DFT results

GGA-PBE run on V2Ti2HfN5 [R3m], biaxially strained by +0.8% in the (0001) plane finished: V/N = 9.8 Å³ per atom
PET-OMAD-S+D3(BJ) (machine-learned potential) run on AlBN2 [P-4m2], biaxially strained by +1% in the (100) plane finished: V/N = 8.1 Å³ per atom
r²SCAN run on Ti2SnBaO6 [Amm2] finished: V/N = 12.9 Å³ per atom
PET-OMat-S (machine-learned potential) run on Na3ScF6 [P21/c] finished: V/N = 13.7 Å³ per atom; vs expt.: volume = 13.20 Å³/atom (diffraction)
PET-MAD-S 1.6 (machine-learned potential) run on GaLi4BSb2 [R-3m], at 1.5 GPa finished: V/N = 16.6 Å³ per atom
vdW-DF-cx run on MoTaS2Te2 [P-6m2], uniaxially strained by -1.6% along [0001] finished: V/N = 21.3 Å³ per atom
PBE+D3(BJ) run on Al2SeS [P-6m2], biaxially strained by +0.8% in the (0001) plane finished: V/N = 23.2 Å³ per atom
GGA-PBEsol run on hcp ruthenium [P63/mmc] finished: V/N = 13.3 Å³ per atom; vs expt.: volume = 13.55 Å³/atom (diffraction)
PBE+U run on RbAg2FeO3 [Pnma] finished: V/N = 16.3 Å³ per atom
GGA-PBEsol run on dyscrasite (Ag3Sb) [Pmm2], uniaxially strained by -2% along [001] finished: V/N = 18.8 Å³ per atom; vs expt.: unstrained Ag3Sb (Pmm2): volume = 18.93 Å³/atom (diffraction)
r²SCAN run on B2 FeCo [Pm-3m] finished: V/N = 11.4 Å³ per atom; vs expt.: volume = 11.66 Å³/atom (diffraction)
PET-OMat-S (machine-learned potential) run on NiMn3Li4O8 [R-3m] (remark: not the ground state) finished: V/N = 9.2 Å³ per atom